Simulation summary

As measured, MgWO4 (P2/c) has a band gap of 4.95 eV (77 K, excitation threshold of thermally stimulated luminescence). With G0W0 with the Bethe-Salpeter equation (from r²SCAN), we obtain for wolframite-type MgWO4 a theoretical optical gap by G0W0 and the Bethe-Salpeter equation of 4.33 eV, an energy of the lowest direct exciton by G0W0 and the Bethe-Salpeter equation of 4.36 eV and a theoretical binding energy of the exciton that the optical gap counts of 1.08 eV.
Calculations on Nd2NCl2F [Ibam] with G0W0 with the Bethe-Salpeter equation (from r²SCAN) (remark: estimated for the indirect exciton, with the direct one at 3.95 eV; 4f levels left out) yield a theoretical optical gap by G0W0 and the Bethe-Salpeter equation of 3.83 eV.
With G0W0 with the Bethe-Salpeter equation (from r²SCAN), we obtain for Y3ScO6 [Ia-3] a theoretical optical gap by G0W0 and the Bethe-Salpeter equation of 5.42 eV, an energy of the lowest direct exciton by G0W0 and the Bethe-Salpeter equation of 5.42 eV and a theoretical binding energy of the exciton that the optical gap counts of 0.49 eV.
Calculations on Hf3GeO8 [I-42m] with G0W0 with the Bethe-Salpeter equation (from r²SCAN) (remark: estimated for the indirect exciton, with the direct one at 6.39 eV) yield a theoretical optical gap by G0W0 and the Bethe-Salpeter equation of 6.18 eV.
Calculations on calcium ferrite-type CaAl2O4 with G0W0 with the Bethe-Salpeter equation (from r²SCAN) yield a theoretical optical gap by G0W0 and the Bethe-Salpeter equation of 7.66 eV, an energy of the lowest direct exciton by G0W0 and the Bethe-Salpeter equation of 7.66 eV and a theoretical binding energy of the exciton that the optical gap counts of 0.71 eV.